Simulation summary

HSE06 hybrid DFT run on HgAsP (#5), -3.6% uniaxial strain along [010] finished: electronic DOS in a window of about ±0.2 eV centered on the Fermi energy = 0.161 states/eV per atom
DFT (PBEsol) run on CeGa (Cmcm) finished: longest Ga bond length in the first coordination shell = 2.573 Å
r²SCAN+D3(BJ)-ATM run on C8H7BrO2 (#2) finished: volume per atom = 10.5 Å³/atom [lab value: volume 10.70 Å³/atom (173 K, diffraction)]
HSE06 hybrid DFT run on copper molybdate (CuMoO4) (#63), +1.6% uniaxial strain along [100] finished: volume per atom = 13.2 Å³/atom [lab value: unstrained CuMoO4 (P-1): volume 11.13 Å³/atom (diffraction)]